| crystal | space group | system | theory | remark | volume [Å³/atom] | lab value |
|---|---|---|---|---|---|---|
| Co1 Ni3 Si8 | C2/m, monoclinic | - | PBEsol | - | 12.8 | - |
| ordered W0.5Mo0.5 | Cmmm, orthorhombic | -1% isotropic strain within the (010) plane | PBE | - | 15.8 | - |
| O3 Pb1 Zr1 | P4mm, tetragonal | - | PBEsol | - | 14.4 | O3 Pb1 Zr1 (Pbam): volume 14.25 Å³/atom (300 K, diffraction) |
| Al1 Ga1 P1 Sb1 | Pmm2, orthorhombic | - | rev-vdW-DF2 | - | 25.2 | - |
| antiperovskite Fe3GaC | - | - | PBEsol | - | 10.3 | - |
| Hf1 Mo1 Se3 Te1 | P3m1, trigonal | - | rev-vdW-DF2 | - | 23.4 | - |
| ordered Sn0.125Si0.875 | P3m1, trigonal | under uniaxial strain of +2.4% in the [0001] direction | r2SCAN | - | 22.1 | - |
| Hf1 V1 | Pm-3m, cubic | - | vdW-DF-cx | not the ground state | 17.6 | - |
| Hf2 Se6 Sn1 | Immm, orthorhombic | at a pressure of 4 GPa | PBE | - | 23.2 | - |
| Al1 As2 I2 V1 | Cm, monoclinic | - | vdW-DF-cx | - | 27.0 | - |
| Cr1 F10 Mg2 Mn1 | P2_1/c, monoclinic | - | PBE+U | - | 12.8 | - |
| F1 Gd1 Te1 | Pnma, orthorhombic | - | PBE+U | - | 26.4 | - |
| GeSi4C5 | Cm | +4.5% biaxial strain in the (100) plane | PET-OMat-S (machine-learned potential) | - | 11.9 | - |
| rutile TiO2 | P42/mnm | - | GFN1-xTB (tight binding) | - | 9.3 | volume 10.40 Å³/atom (diffraction) |
| Al1 As2 Ga2 P1 | Imm2, orthorhombic | - | PBE | - | 22.9 | - |
| N8 Si1 Zr5 | R-3m, rhombohedral | - | MACE-MPA-0+D3(BJ) (machine-learned potential) | - | 12.6 | - |
| anatase-type ZrO2 | I4_1/amd, tetragonal | - | rigid-ion Morse (force field) | - | 14.2 | ZrO2 (P21/c): volume 11.73 Å³/atom (298 K, diffraction) |
| Ce | P6_3/mmc, hexagonal | - | PBEsol | doubtful | 23.9 | Ce (Fm-3m): volume 34.37 Å³/atom (diffraction) |
| Cd2 Mg1 S3 | P3m1, trigonal | - | PBEsol | - | 24.0 | - |
| CsCaI2Br | Pmmm | -2% biaxial strain in the (001) plane | PET-OMat-S (machine-learned potential) | - | 43.0 | - |
| ordered Ge0.5Si0.5O2 | Cmmm, orthorhombic | under uniaxial strain of +0.75% in the [100] direction | PBEsol | - | 8.7 | - |
| As1 In4 N3 | Amm2, orthorhombic | - | PET-OMAD-S (machine-learned potential) | - | 18.3 | - |
| Ba3 Hf1 O9 Zr2 | Cmmm, orthorhombic | - | PBEsol | - | 14.6 | - |
| Al2 Au3 Cu2 Pd2 | P3m1, trigonal | under uniaxial strain of -0.75% in the [0001] direction | EAM (force field) | - | 15.5 | - |